Simulation summary

When Li2PbTa2O7 (No. 139) is calculated with GGA-PBE, the E_f is -2.52 eV per atom. When HfSSe (P3m1) (-0.75% uniaxial strain along [1-100]) is calculated with GW (G0W0@PBE), the calculated bandgap is 1.18 eV. We ran GW (G0W0@PBE) on lanthanum lutetium oxide (LaLuO3) (No. 156) (under 8 GPa) (remark: doubtful: the result may have an error that comes from the set-up or the analysis) and found that its calculated Eg (direct) is 5.008 eV. Measurements on LaLuO3 (perovskite, Pnma) at ambient pressure find an optical gap of 5.6 eV. We ran GGA-PBEsol on ZnPt3 (No. 123) (lattice fixed to that of FePt3) and found that its mean nearest-neighbour distance is 2.723 Å and its mean bond length between the Zn site and its 12 nearest neighbours is 2.728 Å. When SnGe3 (No. 156) (under uniaxial strain of -0.5% in the [0001] direction) is calculated with LDA, the atomic volume is 24.9 Å^3/atom. We ran RPBE on HfNbV2O8 (No. 12) (+2.4% biaxial strain in (100), no Poisson relaxation) (remark: doubtful) and found that its average DOS within approximately ±0.4 eV of the Fermi level is 0.496 states/eV per atom and its spin polarization near EF is 99.74 %. We ran LAK on NaLaHf2O6 (No. 123) and found that its E_f is -3.63 eV per atom. When MnPt2Pd9 (No. 164) is calculated with SevenNet-l3i5 (machine-learned potential), the E_f is -0.09 eV per atom. We ran GGA-PBEsol on wurtzite ZnO (P63mc) (-1.5% biaxial strain in the (0001) plane) and found that its strain perpendicular to the (0001) plane is 1.510 %. When 4H-SnS2 (P63mc) is calculated with LDA, the E_f is -0.50 eV per atom. In experiments on SnS2 (P-3m1), the formation enthalpy is -153.6 kJ/mol (298 K). When Zr3SiGe2O12 (No. 3) is calculated with GGA-PBE, the ρ is 2.946 g/cm3, the mean nearest-neighbour distance is 1.778 Å, the lattice parameter along the a axis is 5.772 Å, the b-axis lattice constant is 6.271 Å, the c is 9.960 Å and the conventional unit cell angle β is 92.73 °. When α-cobalt (No. 194) ((0001)-plane biaxial strain: -0.8%) is calculated with PET-OMat-S (machine-learned potential), the atomic volume is 10.7 Å^3/atom. In experiments on unstrained Co (P63/mmc), the volume is 11.08 Å³/atom (diffraction). We ran GGA-PBE on aluminium phosphate (AlPO4) (No. 82) (remark: without LO-TO splitting) and found that its top zone-centre optical mode is 1090 cm-1. When Sr2TiTaO6 (No. 123) is calculated with r²SCAN, the average DOS within approximately ±0.2 eV of the Fermi level is 0.213 states/eV per atom. When W2In2PC (No. 38) is calculated with GGA-PBEsol, the average DOS within approximately ±0.2 eV of the Fermi level is 0.532 states/eV per atom. When Mg4Zn3O7 (R-3m) is calculated with GGA-PBEsol (remark: doubtful: it includes the strain energy of another functional's geometry), the E_f is -2.16 eV per atom. When La2FeAlO6 (No. 225) is calculated with r2SCAN+rVV10, the E_f is -3.22 eV per atom. We ran GGA-PBE on Y3GaN4 (No. 12) (under 6 GPa) and found that its lattice parameter along the a axis is 10.98 Å, its b-axis lattice constant is 3.326 Å, its c is 5.849 Å, its ρ is 6.164 g/cm3, its mean nearest-neighbour distance is 2.302 Å and its mean bond length between the Y site and its 6 nearest neighbours is 2.382 Å. When InGaSeTe (No. 160) (+1.5% biaxial strain in (0001), no Poisson relaxation) is calculated with B3LYP (remark: doubtful: the step to a band edge, which was taken from another method's bands, may not hold here), the calculated Eg (direct) is 0.454 eV. When MgCd2HgTe4 (No. 8) (under uniaxial strain of +1.2% in the [001] direction) is calculated with PBE+D3(BJ), the calculated bandgap is 0.72 eV. When NaLuVO4 (No. 107) is calculated with PET-OMat-S (machine-learned potential) (remark: without LO-TO splitting), the top zone-centre optical mode is 677 cm-1. We ran GGA-PBEsol on MgCo6Si6 (No. 191) and found that its atomic volume is 11.6 Å^3/atom. When WMoTe4 (No. 51) (under uniaxial strain of -1% in the [001] direction) is calculated with rVV10, the strain energy per atom is 0.917 meV/atom and the axial stress under uniaxial loading (tensile positive) is -1.107 GPa. When Ni2AlO4 (No. 227) is calculated with MS2, the average DOS within approximately ±0.4 eV of the Fermi level is 0.413 states/eV per atom, the spin polarization near EF is 99.77 % and the largest on-site spin moment is 1.339 μ_B. When beta-MgPd3 (No. 221) is calculated with PBEsol+SOC (remark: doubtful), the average Fermi velocity is 3.398 10⁵ m/s. When SnGe2SiO8 (No. 5) is calculated with GGA-PBE, the lattice parameter along the a axis is 7.253 Å, the b-axis lattice constant is 7.218 Å, the c is 7.517 Å, the ρ is 3.545 g/cm3, the mean nearest-neighbour distance is 1.728 Å and the conventional unit cell angle β is 90.06 °. We ran SCAN on HfZrAs2P2 (No. 6) (under uniaxial strain of +2.4% in the [100] direction) and found that its average DOS within approximately ±0.4 eV of the Fermi level is 0.142 states/eV per atom. When wurtzite GaAs (P63mc) is calculated with GGA-PBEsol, the G_Hill is 41.04 GPa, the Young's modulus (Voigt–Reuss–Hill average) is 103.2 GPa, the stiffness matrix element C11 is 131.3 GPa, the stiffness matrix element C12 is 47.24 GPa and the stiffness matrix element C13 is 31.94 GPa. In experiments on GaAs (F-43m), the shear modulus is 47 GPa (polycrystal, 298 K) and the Young's modulus is 117 GPa. When a sheet of WMoSe4 (-0.8% biaxial strain in its plane) is calculated with GGA-PBE, the mean nearest-neighbour distance is 2.538 Å, the z_max − z_min of the atomic positions is 3.368 Å, the d_min(Mo–first shell) is 2.537 Å and the first-shell Mo bond distance (max.) is 2.541 Å. We ran GLLB-SC on zinc-blende GaN (F-43m) and found that its calculated bandgap is 3.01 eV. In the lab, GaN (F-43m) shows a band gap of 3.3 eV (zincblende, 0 K, direct). When Nb6WC2As5 (No. 156) is calculated with PET-OMAD-S (machine-learned potential), the lowest q = 0 optical phonon frequency ν_opt (minus sign if imaginary) is 53.43 cm-1. We ran HSE06 on Y2MnCoO6 (P-6m2) (+2% biaxial strain in the (11-20) plane) (remark: not the ground state) and found that its calculated bandgap is 0.00 eV.